orthorhombic NbTi₃N₄ in Cmmm, lattice fixed to that of HfTi₃N₄
functional: DFT (PBEsol)
density of states within about 0.2 eV of the Fermi level: 0.434 states/eV per atom

rock-salt BaTe in Fm-3m
functional: mBJ
electron effective mass: 0.43 m_e

zinc-blende SiGe in F-43m, at 1.5 GPa
functional: DFT-LDA
electron effective mass: 0.26 m_e

tetragonal TaTiAl₂ in P4/mmm, superlattice with 1/1 periodicity
functional: r2SCAN meta-GGA
resistivity from phonons at 300 K (in the basal plane): 13.77 μΩ cm
resistivity from phonons at 300 K (along c): 15.99 μΩ cm
electron-phonon coupling constant λ: 0.350
electrons' mean free path at 300 K: 8.116 nm

tetragonal HfZrCO in P4/mmm
functional: SevenNet-0 (machine-learned potential)
remark: without LO-TO splitting
highest zone-center phonon: 488 cm-1

cubic Rb in Im3̄m, +0.8% (111) biaxial strain
functional: DFT (PBEsol)
lattice constant a: 5.593 Å
density: 1.623 g/cm³
mean distance to the nearest neighbour: 4.800 Å
shortest distance from Rb to its first shell of neighbours: 4.800 Å
longest distance from Rb to its first shell of neighbours: 4.858 Å
strain normal to the (111) plane: -0.545 %
experimental value: unstrained Rb (bcc, Im-3m): a = 5.605 Å; unstrained Rb (cubic, Im-3m): density = 1.53 g/cm³

cubic Zr₃NbC₄ in Pm3̄m
functional: DFT-LDA
remark: doubtful
density of states within about 0.4 eV of the Fermi level: 0.240 states/eV per atom

LaSCl in P4/nmm
functional: PET-OMat-S+D3(BJ) (machine-learned potential)
volume: 23.1 Å³/atom
experimental value: LaSCl (Pbcm): volume = 28.01 Å³/atom (diffraction)

GeC in R-3m, +1% uniaxial strain along [1-100]
functional: PET-MAD-S 1.6 (machine-learned potential)
mean lattice thermal conductivity at 300 K: 98.07 W/(m K)
lattice thermal conductivity across the c axis at 300 K: 113.4 W/(m K)
lattice thermal conductivity along the c axis at 300 K: 67.36 W/(m K)
mean lattice thermal conductivity at 300 K with a single isotope of each element: 165.3 W/(m K)

rhombohedral NaTlS₂ in R3̄m
functional: DFT-LDA
volume: 21.1 Å³/atom

rock-salt BaS in Fm3̄m
functional: vdW-DF-cx
calculated band gap: 2.25 eV
experimental value: band gap = 3.78 eV (rock salt, indirect)

cubic ScNi in Pm3̄m, under an applied pressure of 8 GPa
functional: DFT (PBEsol)
bulk modulus: 150 GPa